{"formula": "SbAlP2", "sg": "P-4m2, tetragonal", "xc": "DFT (PBE)", "density of states within about 0.2 eV of the Fermi level [states/eV per atom]": 0.340, "mean Fermi velocity [10⁵ m/s]": 4.869}
{"formula": "Hf4In2CN", "sg": "P-3m1, trigonal", "xc": "PET-OMat-S (machine-learned potential)", "bulk modulus [GPa]": 133}
{"formula": "HfGeTe4", "sg": "Cmc21, orthorhombic", "xc": "SevenNet-l3i5 (machine-learned potential)", "formation energy [eV/atom]": -0.5}
{"formula": "sodium zinc orthosilicate (Na2ZnSiO4)", "sg": "Pc, monoclinic", "case": "-2.4% biaxial strain in the (001) plane", "xc": "HSE06@PBE", "calculated smallest direct gap [eV]": 5.463}
{"formula": "YC2", "sg": "I4/mmm", "expt.": "YC2 (tetragonal, I4/mmm): formation enthalpy = -113 kJ/mol (298 K)", "xc": "DFT (PBE)", "formation energy [eV/atom]": 1.5}
{"formula": "Hf3S4Se2", "case": "sheet, -1.5% biaxial strain in its plane", "xc": "GLLB-SC", "calculated smallest direct gap [eV]": 1.819}
{"formula": "BaAlSiH", "sg": "P3m1, trigonal", "case": "+3% biaxial strain in the (10-10) plane, other dimensions held", "xc": "HSE06@PBE", "calculated smallest direct gap [eV]": 1.577}
{"formula": "Al4MgZnO8 (aluminum magnesium zinc oxide)", "sg": "F-43m, cubic", "case": "-2% biaxial strain in the (111) plane", "xc": "DFT (PBE)", "volume [Å³/atom]": 9}
{"formula": "B2 PdZn", "xc": "DFT-LDA", "density of states within about 0.2 eV of the Fermi level [states/eV per atom]": 0.417, "mean Fermi velocity [10⁵ m/s]": 6.628}
{"formula": "Ba2SrHf3O9 (barium strontium hafnium oxide)", "sg": "Cmmm, orthorhombic", "xc": "DFT (PBE)", "remark": "doubtful", "formation energy [eV/atom]": -3.3}
{"formula": "K8SeS3", "sg": "Pm-3m", "xc": "PET-OMat-S (machine-learned potential)", "volume [Å³/atom]": 36}
{"formula": "CuCrHfSe4 (copper chromium hafnium selenide)", "sg": "P2/m, monoclinic", "xc": "DFT (PBE)", "remark": "doubtful: it includes the strain energy of another functional's geometry", "formation energy [eV/atom]": -0.7}
{"formula": "Ca2AuN (calcium gold nitride)", "sg": "Fm-3m, cubic", "case": "at 7.5 GPa", "xc": "HSE06@PBE", "calculated smallest direct gap [eV]": 1.367}
{"formula": "intermetallic Fe4PtNi3", "sg": "C2/m, monoclinic", "case": "+1% biaxial strain in the (001) plane", "xc": "DFT (PBEsol)", "calculated band gap [eV]": 0.0}
{"formula": "face-centered cubic titanium", "expt.": "Ti (P63/mmc): Poisson's ratio = 0.32 (298 K), longitudinal speed of sound = 6130 m/s (293 K), transverse speed of sound = 3.125 km/s (polycrystal, 295 K), Debye temperature = 420 K (compiled low-temperature limit)", "xc": "DFT (PBE)", "elastic constant C44 [GPa]": 55.25, "Poisson's ratio (Hill average)": 0.361, "longitudinal speed of sound in a polycrystal [km/s]": 5.788, "transverse speed of sound in a polycrystal [km/s]": 2.702, "elastic Debye temperature [K]": 348.8}
{"formula": "WMoO6", "sg": "P4/nmm", "xc": "DFT (PBEsol)", "remark": "doubtful: it includes the strain energy of another functional's geometry", "formation energy [eV/atom]": -2.1}
{"formula": "MnIn2O4 (manganese indium oxide)", "sg": "Fd-3m, cubic", "xc": "DFT (PBE)", "largest spin moment on one atom [μB]": 3.991}
{"formula": "In3Ga3Al2N8 (indium gallium aluminum nitride)", "sg": "Cm, monoclinic", "case": "-3% biaxial strain in the (100) plane", "xc": "DFT (PBE)", "electron effective mass [m_e]": 0.12}
{"formula": "24R-carborundum", "sg": "R3m, rhombohedral", "case": "+1.2% biaxial strain in the (0001) plane", "expt.": "unstrained SiC (24-layer polytype, R3m): volume = 10.37 Å³/atom (diffraction)", "xc": "MACE-MPA-0 (machine-learned potential)", "volume [Å³/atom]": 11}
{"formula": "intermetallic RuRh", "sg": "P2/m, monoclinic", "xc": "DFT-LDA", "volume [Å³/atom]": 13}
{"formula": "stannous sulfide (SnS)", "sg": "Fm-3m, cubic", "case": "on the lattice of GeS", "expt.": "SnS (Pnma): bulk modulus = 36.6 GPa (synchrotron powder XRD under pressure)", "xc": "r2SCAN meta-GGA", "bulk modulus [GPa]": 131}
{"formula": "intermetallic Fe4Co3Ni", "sg": "P4/mmm, tetragonal", "case": "+1% uniaxial strain along [110]", "xc": "DFT (PBE)", "mean transverse strain [%]": -0.438}
{"formula": "HfMoN2 (hafnium molybdenum nitride)", "sg": "P-6m2, hexagonal", "xc": "r2SCAN meta-GGA", "remark": "doubtful", "mean distance from the Hf site to its 6 nearest neighbours [Å]": 2.278}
{"formula": "L11 CuPt", "xc": "vdW-DF-C09", "density of states within about 0.2 eV of the Fermi level [states/eV per atom]": 0.430, "mean Fermi velocity [10⁵ m/s]": 7.345}
{"formula": "In5AlAs6 (indium aluminum arsenide)", "sg": "P3m1, trigonal", "case": "-1.5% biaxial strain in the (0001) plane", "xc": "DFT-LDA", "strain normal to the (0001) plane [%]": 0.966}
{"formula": "LaLuY2O6 (lanthanum lutetium yttrium oxide)", "sg": "P3m1, trigonal", "xc": "rev-vdW-DF2", "calculated band gap [eV]": 3.9}
{"formula": "SnPbGe2P2As2", "sg": "Cm", "xc": "r2SCAN meta-GGA", "density of states within about 0.4 eV of the Fermi level [states/eV per atom]": 0.286}
{"formula": "HfZrGe2O8", "sg": "Cm, monoclinic", "xc": "DFT (PBE)", "mean distance from the Zr site to its 6 nearest neighbours [Å]": 2.100}
{"formula": "Ba2CrFeO5", "sg": "Cc", "xc": "r2SCAN meta-GGA", "magnetic moment [μB/atom]": 0.0}
{"formula": "AsAlNSb", "sg": "P3m1, trigonal", "xc": "DFT (PBEsol)", "remark": "doubtful", "density of states within about 0.2 eV of the Fermi level [states/eV per atom]": 0.119}
{"formula": "ZrSn3Se5Te3", "sg": "P3m1, trigonal", "xc": "DFT-LDA", "remark": "doubtful: the average over energy may be far from the value at the Fermi level itself, and can even change the other way", "density of states within about 0.4 eV of the Fermi level [states/eV per atom]": 0.368}
{"formula": "NaBaNbBiO6", "sg": "F-43m", "case": "at 8 GPa", "xc": "r2SCAN meta-GGA", "lattice constant a [Å]": 8.232, "density [g/cm³]": 6.647, "mean distance to the nearest neighbour [Å]": 2.167, "shortest distance from Ba to its first shell of neighbours [Å]": 2.912, "longest distance from Ba to its first shell of neighbours [Å]": 2.912, "change in volume [%]": -4.884}